Computed values

| Crystal | Symmetry | Case | Theory | Calculated lowest direct band-gap energy E_dir [eV] | experiment |
|---|---|---|---|---|---|
| ordered W₀.₅Mo₀.₅SSe | Cm, no. 8 | 2D form, 2 layers | DFT (LDA) | 1.544 | W0.5Mo0.5SSe (alloy, P63/mmc): optical gap = 1.74 eV (nanostructure, UV-Vis absorbance) |
| Ga₂AlSbAs₂(100) slab | Imm2, no. 44 | 8.3 Å film | PBE+D3(BJ) | 0.750 | - |
| 2H-aluminum monophosphide(10-10) slab | - | 6.7 Å film | DFT-PBEsol | 2.028 | bulk AlP (F-43m): smallest direct gap = 3.6 eV (298 K, at zone centre) |
| ordered Cs₀.₅K₀.₅Br | R-3m, no. 166 | - | PW91 | 4.262 | - |
| ordered BiBr₀.₅I₂.₅ | Cm, no. 8 | 2D form, 1 layer | PBE+D3(BJ) | 2.644 | - |
| SnSiC2 | P3m1 | - | GLLB-SC | 2.662 | - |
| ordered Ge₀.₅Si₀.₅O₂ | Cmmm, no. 65 | - | HSE06@PBE | 5.126 | - |
| titanium orthosilicate | Cmmm, no. 65 | - | LDA+U | 1.311 | - |
| InGaS₃ (indium gallium sulfide) | R3c, no. 161 | (11-20) face, 12.9 Å film | DFT-PBE | 1.435 | bulk InGaS3 (P61): band gap = 2.73 eV (imaging spectroscopic ellipsometry) |
| indium mononitride | - | - | LAK | 0.287 | band gap = 0.7 eV (wurtzite, 298 K, approximate) |
| LiSrSb | Pnma | (010) surface, 9.5 Å film | TPSS | 1.295 | - |
| sodium iodide(110) slab | Fm-3m, no. 225 | 9.0 Å film | HSEsol | 4.252 | bulk NaI (Fm-3m): band gap = 5.8 eV |
| antimony(III) bromide | R-3, no. 148 | 2D form, 3 layers | PBE0@PBE | 4.202 | - |
| rutile HfO2 | P42/mnm | (001) surface, 8.0 Å film | HSE06@PBE | 4.811 | bulk HfO2 (phase not stated): smallest direct gap = 5.9 eV |
| CsCl-type caesium hydride(110) slab | - | 8.2 Å film | HSEsol | 3.338 | CsH (Fm-3m): band gap = 4.4 eV (at zero pressure) |
| 2H-zinc monoselenide(10-10) slab | - | 10.5 Å film | DFT-PBEsol | 1.581 | bulk ZnSe (wurtzite, P63mc): band gap = 2.8 eV (0 K, direct) |
| AuAlSe2 | Pmn21 | sheet, 3 layers | PBEsol+D3(BJ) | 0.419 | - |
| 2H-molybdenum(IV) telluride | - | 2D form, 2 layers | PBE0@PBE | 2.260 | MoTe2 (P63/mmc): smallest direct gap = 1.06 eV (roughly, as the A exciton's energy, at an unstated temperature, by spectroscopic ellipsometry, on exfoliated multilayer flakes) |
| gallium monoarsenide(110) slab | - | 8.0 Å film | HSE06@PBE | 1.958 | bulk GaAs (cubic, F-43m): band gap = 1.4 eV (298 K) |
| zirconium(IV) silicate | - | (001)-cut slab, about 13 Å thick, with S for the outermost O | DFT-PBEsol | 1.681 | - |
| ZnTe | F-43m | (110) surface, 8.6 Å film | DFT-PBEsol | 1.853 | bulk ZnTe (F-43m): band gap = 2.26 eV (bulk) |
| ordered W₀.₅Mo₀.₅Se₂ | Pmmn, no. 59 | 2D form, 1 layer | r²SCAN+D3(BJ)-ATM | 1.592 | bulk W0.5Mo0.5Se2 (alloy, P63/mmc): smallest direct gap = 1.56 eV (optical absorption at room temperature) |
| germanium(IV) selenide | Fdd2, no. 43 | - | PBE+D3 | 1.460 | GeSe2 (P21/c): band gap = 2.5 eV (crystalline) |
| LiCa₄GaAs₄ (lithium calcium gallium arsenide) | Cm, no. 8 | (010) face, 6.4 Å film | HSE06@PBE | 0.976 | - |